[optB88-vdW] hexagonal Ni3Sn (0001) surface, 10.6 Å thick film: E_vac − E_F = 4.70 eV
[DFT-PBEsol] tetragonal CoAg2Cu (110) surface [P4mm, tetragonal], 5.8 Å thick film: E_vac − E_F = 4.50 eV
[DFT (LDA)] triclinic PdPtTe4O10 [P-1, triclinic], ultrathin sheet, 1-layer slab: E_vac − E_F = 4.17 eV
[DFT-r2SCAN] orthorhombic iridium monosilicide (001) surface, 9.4 Å thick film: E_vac − E_F = 4.84 eV [experiment: IrSi (Pnma): work function = 5.08 eV (photoemission in UHV)]
[DFT (LDA)] VO2 (vanadium dioxide), (100)-cut slab, ~11 Å thick, outermost O replaced by Se: E_vac − E_F = 5.09 eV
[PW91] Mo (molybdenum), (110) facet, 13.4 Å thick film: E_vac − E_F = 4.19 eV [experiment: work function = 4.95 eV ((110) face)]
[WC] SiGeS2Se2, antimony replacing germanium (Sb_Ge) in a sheet, x_Sb = 25% (remark: doubtful: the k-mesh, or the interpolation on it, may be too coarse): E_vac − E_F = 5.36 eV
[DFT-PBE] NiFe, (101)-cut slab, ~8 Å thick: E_vac − E_F = 4.86 eV